1. GeH (R-3m), on the lattice of SiH: rev-vdW-DF2 calculated Eg (direct) 1.352 eV
2. Zr3SSe5 (P3m1, trigonal), +2% (0001) biaxial strain, out-of-plane dimension fixed: rVV10 calculated Eg (direct) 0.812 eV
3. K3AlP2 (Ibam, orthorhombic), +2.4% isotropic strain within the (001) plane: vdW-DF-cx calculated Eg (direct) 0.884 eV
4. Fr2CdH4 (I4/mmm, tetragonal): HISS calculated Eg (direct) 2.923 eV
5. Mg2RuH6 (Fm-3m, cubic): DD-PBE0 calculated Eg (direct) 4.914 eV
6. tetragonal scheelite BiVO4 (I41/a), -1% biaxial strain in the (001) plane: GW (G0W0@PBEsol) calculated Eg (direct) 3.595 eV
7. half-Heusler TaPtGa, -2% uniaxial strain parallel to [110]: DD-RSH-CAM calculated Eg (direct) 0.901 eV
8. Ag2InGaTe4 (I-4, tetragonal), at 2 GPa: HSE06 calculated Eg (direct) 1.224 eV; vs measured: AgGa0.5In0.5Te2 (alloy, I-42d): band gap 1.14 eV (film, optical absorption)
9. ordered AlP0.5Sb0.5 (Pmc2_1, orthorhombic), at 2 GPa: GLLB-SC calculated Eg (direct) 1.667 eV
10. Pb2HgSeTe2 (P1, triclinic): HSE12s calculated Eg (direct) 1.324 eV, directionally averaged hole effective mass (harmonic mean) 0.332 m_0
11. PbSnTe2 (R3m, rhombohedral), +1.2% uniaxial strain parallel to [1-100]: HSE06 calculated Eg (direct) 1.401 eV, total energy per atom referenced to zero strain 0.572 meV per atom, uniaxial stress (tension positive) 0.439 GPa
12. Li2GeSe2Te (Imm2, orthorhombic), +3% (001) biaxial strain, out-of-plane dimension fixed: HSE06 calculated Eg (direct) 1.843 eV
13. NbCoPb (F-43m), on the lattice of NbIrPb: DD-PBE0 calculated Eg (direct) 1.294 eV, largest single-site spin moment (m_max) 0.000 μB
14. ordered Ga0.25Al0.75N (C2/m, monoclinic), -1.5% isotropic strain within the (001) plane: MGGAC calculated Eg (direct) 5.206 eV; vs measured: Ga0.25Al0.75N (alloy, P63mc): band gap 5.2 eV (film, doped, 295 K, photoluminescence)
15. chlorogermane (Cmc2_1, orthorhombic), at 3 GPa: mBEEF calculated Eg (direct) 5.516 eV
16. SnSi2Ge3 (I-4m2, tetragonal), +1% uniaxial strain parallel to [001]: LC-ωPBE calculated Eg (direct) 5.298 eV
17. ordered Sn0.5Ge0.5Se2 (C2/m, monoclinic), +0.75% isotropic strain within the (100) plane: N12-SX calculated Eg (direct) 1.079 eV
18. GaSeF (C2/m): HSE06+D3(BJ) calculated Eg (direct) 3.092 eV
19. ordered Mg0.4Cd0.6Se (I-4m2, tetragonal), -0.5% isotropic strain within the (001) plane: r2SCAN calculated Eg (direct) 1.794 eV
20. Na5CuSb2 (R-3m, rhombohedral): evGW0@r2SCAN calculated Eg (direct) 1.779 eV
21. ordered Zn0.75Cd0.25Se (Amm2, orthorhombic): HSE06 calculated Eg (direct) 2.074 eV; vs measured: Zn0.75Cd0.25Se (alloy, F-43m): band gap 2.46 eV (film, 15 K, photoluminescence)
22. lanthanum yttrium oxide (P-3m1, trigonal), +1% uniaxial strain parallel to [0001]: HSE06 calculated Eg (direct) 5.507 eV
23. aluminum monoselenide (R-3m, rhombohedral): PBEsol+D3 calculated Eg (direct) 1.867 eV
24. CaMg2Sb2 (P-3m1, trigonal), at 6 GPa: HSE06@PBE calculated Eg (direct) 2.050 eV
25. hafnium ditelluride (P6_3mc, hexagonal), +2% (0001) biaxial strain, out-of-plane dimension fixed: HSE06 calculated Eg (direct) 1.190 eV
26. AgCuAl2S4 (I-42m, tetragonal), with the lattice vectors of AgCuAl2Se4: HSE06 calculated Eg (direct) 2.050 eV
27. CsZnAs (C2/m): r2SCAN calculated Eg (direct) 1.404 eV
28. Mg6ZrTe8 (Fm-3m, cubic): evGW@r2SCAN calculated Eg (direct) 1.332 eV
29. KCO2H (Cmcm, orthorhombic): GW (G0W0@r2SCAN) calculated Eg (direct) 8.283 eV
30. scandium niobate (C2/m, monoclinic): HISS calculated Eg (direct) 6.262 eV, directionally averaged hole effective mass (harmonic mean) 5.266 m_0; vs measured: ScNbO4 (P2/c): optical gap 4.8 eV (from a fit with excitons, not a Tauc plot, at room temperature, by diffuse reflectance, on a powder)
31. ZrIrSb (F-43m, cubic), -3.6% (001) biaxial strain, out-of-plane dimension fixed: HSE03 calculated Eg (direct) 2.838 eV; vs measured: unstrained ZrIrSb (F-43m): smallest direct gap 1.9 eV (powder, diffuse reflectance)
32. Ba3Zr2PbO9 (P-3m1, trigonal), -2.25% (0001) biaxial strain, out-of-plane dimension fixed: B1WC calculated Eg (direct) 5.078 eV